Simulation summary

We ran HSE06 hybrid DFT on Al5Sb3As2 [Cm] (+1.5% biaxial strain in the (001) plane) and found that its calculated minimum direct band gap is 1.957 eV, its strain energy per atom is 4.201 meV/atom and its average in-plane stress (tensile positive) is 1.662 GPa.

We ran HSE06 hybrid DFT on cubic BAs [F-43m] (at 12 GPa) and found that its calculated minimum direct band gap is 4.228 eV. In the lab, BAs (F-43m) at ambient pressure shows a smallest direct gap of 4.12 eV (298 K, ellipsometry).

When Ag₄IClBr₂ [I4̄] is calculated with HISS, the calculated minimum direct band gap is 3.004 eV, the hole effective mass (harmonic mean over directions) is 0.701 m_0, the Hill-averaged shear modulus G_H is 4.42 GPa, the VRH-averaged elastic modulus E is 12.60 GPa, the C11 is 32.09 GPa and the C12 is 27.53 GPa.

When In₃Ga₂P₄Sb [Cm] (+1.5% [100]/[010] shear strain) is calculated with HSE06 hybrid DFT, the calculated minimum direct band gap is 1.173 eV, the strain energy per atom is 0.535 meV/atom and the σ_shear is 0.455 GPa.

We ran M08-HX on CuCNSe [P6₃mc] (in the CuCNS lattice) and found that its calculated minimum direct band gap is 5.130 eV.

When RbNaCa₂AsSb [P4mm] is calculated with r2SCAN meta-GGA, the calculated minimum direct band gap is 1.334 eV.

When Rb2PbI4 [C2/m] is calculated with HSE06 hybrid DFT, the calculated minimum direct band gap is 3.339 eV.

When HgCd₂S₂Se [R3m] (in the HgMg₂S₂Se lattice) is calculated with HISS+SOC, the calculated minimum direct band gap is 1.378 eV.

When ScAlPAs [R3m] (-0.5% biaxial strain in the (11-20) plane) is calculated with HSE06 hybrid DFT, the calculated minimum direct band gap is 2.232 eV.

When gallium tantalate [Cmmm] (+2% axial strain in the [010] direction) is calculated with vdW-DF2, the calculated minimum direct band gap is 1.895 eV.

We ran rMS-RPBEl on In₂Al₃As₅ [I4̄m2] (under 1 GPa pressure) and found that its calculated minimum direct band gap is 1.188 eV.

When sulfur [Cmme] is calculated with HSE06+D3, the calculated minimum direct band gap is 1.988 eV.

When Ba₂LuVO₆ [Fm3̄m] is calculated with DSH, the calculated minimum direct band gap is 3.706 eV.

We ran DFT (PBEsol) on Cs₃RbN₆Br₂ [P4] (in the Cs₃RbN₆I₂ lattice) and found that its calculated minimum direct band gap is 3.875 eV.

When AgCd₂GaTe₄ [I4̄2m] is calculated with GW (G0W0@r2SCAN), the calculated minimum direct band gap is 1.453 eV.

When MgSc₂ZrO₆ [R3] is calculated with vdW-DF-C09, the calculated minimum direct band gap is 4.375 eV.

We ran CAM-B3LYP on MgCd₃SeTe₃ [R3m] and found that its calculated minimum direct band gap is 4.021 eV.

We ran BLYP on Sb₂SO₆ [C2/c] ((010)-plane biaxial strain: -2.25%, cell clamped out of plane) and found that its calculated minimum direct band gap is 3.381 eV.

We ran evGW0@r2SCAN on copper(I) iodide [C2/m] and found that its calculated minimum direct band gap is 2.949 eV. Measurements on CuI (zincblende, F-43m) find a band gap of 3.12 eV (4 K, exciton absorption series).

When Ba3GeSn2O9 [P-3m1] (on the lattice of Ba3PbSn2O9) is calculated with HSE06 hybrid DFT (remark: doubtful), the calculated minimum direct band gap is 1.111 eV.

We ran WC on baddeleyite-type TiO2 [P21/c] (-1.5% biaxial strain in the (001) plane) and found that its calculated minimum direct band gap is 2.363 eV. As measured, unstrained TiO2 (anatase, I41/amd) has a smallest direct gap of 3.5 eV.

When Sr₂CaTe₃ [P3̄m1] is calculated with DD-RSH-CAM, the calculated minimum direct band gap is 3.625 eV.

We ran DD-r2SCANH on GaAl2N3 [Imm2] (+2% biaxial strain in the (001) plane) and found that its calculated minimum direct band gap is 5.092 eV. In experiments on GaAl2N3 (alloy, P63mc), the band gap is 4.87 eV (film, optical transmittance and reflectance).

We ran HSE06 hybrid DFT on HfZr₂GeC₄ [P3m1] (in the HfZr₂SiC₄ lattice) and found that its calculated minimum direct band gap is 1.681 eV.